{"formula": "Ti3Mo3C2O4", "sg": "P-3m1", "xc": "r²SCAN", "volume [Å³ per atom]": 10.3}
{"formula": "ordered W0.5Mo0.5Al5", "sg": "P312", "case": "biaxial ε∥ = +2%, (0001) plane", "xc": "PBEsol", "strain normal to the (0001) plane [%]": -0.857}
{"formula": "NaLiCo2O4", "sg": "Pmm2", "case": "ε = -2.4% along [001], all other strain components zero", "xc": "PBEsol", "mean distance to the nearest neighbour [Å]": 1.926, "shortest distance from Na to its first shell of neighbours [Å]": 2.118, "longest distance from Na to its first shell of neighbours [Å]": 2.275}
{"formula": "ordered Mg0.4Zn0.6O", "sg": "Imm2", "case": "biaxial ε∥ = -3%, (010) plane", "xc": "SevenNet-0 (machine-learned potential)", "volume [Å³ per atom]": 12.0}
{"formula": "Cs2AgYI6", "sg": "Fm-3m", "xc": "WC", "calculated band gap [eV]": 2.44}
{"formula": "SnGe3", "sg": "P3m1", "case": "+2.4% uniaxial strain along [0001], other dimensions held", "xc": "HSEsol", "remark": "doubtful: the step to a band edge, which was taken from another method's bands, may not hold here", "calculated band gap [eV]": 0.00}
{"formula": "AlBN2", "sg": "R3m", "xc": "RPBE", "remark": "doubtful: it includes the strain energy of another functional's geometry", "formation energy [eV per atom]": -0.77}
{"formula": "ZrTiVN3", "sg": "P3m1", "case": "+1.6% axial strain in the [1-100] direction", "xc": "r²SCAN", "mean transverse strain [%]": -0.418}
{"formula": "HfSeTe", "case": "sheet, +1.2% biaxial strain in its plane", "xc": "PET-OMat-S (machine-learned potential)", "remark": "without LO-TO splitting", "highest zone-center phonon [cm⁻¹]": 194}
{"formula": "TiWO5", "sg": "Cc", "xc": "WC", "remark": "doubtful: it includes the strain energy of another functional's geometry", "formation energy [eV per atom]": -2.51}
{"formula": "Hf2TiVO8", "sg": "P2/m", "case": "strained +4.5% in shear between [001] and [010]", "xc": "rSCAN", "magnetic moment [μB per atom]": 0.08}
{"formula": "B6Sb5N", "sg": "P31m", "xc": "PBE", "electron effective mass [electron masses]": 0.32}
{"formula": "In2GaSe3", "sg": "Immm", "xc": "PET-MAD-S 1.6 (machine-learned potential)", "volume [Å³ per atom]": 23.9}
{"formula": "Nb7Mn6B2C6", "sg": "P6/m", "xc": "PBE", "volume [Å³ per atom]": 11.5}
{"formula": "MnRh", "sg": "Pm-3m", "xc": "PBEsol", "elastic Debye temperature [K]": 438.0}
{"formula": "silver indium tungstate (AgInW2O8)", "sg": "P2", "xc": "HSE06", "calculated smallest direct gap [eV]": 2.553, "observed": "AgInW2O8 (P2/c): band gap 3.12 eV (nanostructure, UV-vis diffuse reflectance)"}
{"formula": "nickeline (nickel arsenide)", "sg": "P6_3/mmc", "xc": "r²SCAN", "density of states within about 0.2 eV of the Fermi level [states/eV per atom]": 0.493, "mean Fermi velocity [10⁵ m/s]": 6.023}
{"formula": "YLaAl2O6", "sg": "P-3m1", "case": "keeping the YLuAl2O6 lattice", "xc": "MACE-MPA-0 (machine-learned potential)", "bulk modulus [GPa]": 215}
{"formula": "Hg3Sn", "sg": "C2/m", "xc": "PBE", "remark": "doubtful: it includes the strain energy of another functional's geometry", "formation energy [eV per atom]": 0.05}
{"formula": "HfZrNb2S8", "sg": "C2/m", "xc": "PET-OMAD-S (machine-learned potential)", "bulk modulus [GPa]": 48}
{"formula": "TmNiSi", "sg": "P2_13", "xc": "PBE", "lattice constant a [Å]": 5.969}
{"formula": "Y2Sc2InN5", "sg": "R3m", "xc": "SevenNet-l3i5 (machine-learned potential)", "formation energy [eV per atom]": -1.39}
{"formula": "AgGaSSe", "sg": "P-6m2", "xc": "PBE+D3", "remark": "doubtful: it includes the strain energy of another functional's geometry", "formation energy [eV per atom]": -0.14}
{"formula": "NiPdSi", "sg": "F-43m", "case": "on the lattice of PtPdSi", "xc": "PBE", "mean distance to the nearest neighbour [Å]": 2.482, "mean distance from the Ni site to its 4 nearest neighbours [Å]": 2.482}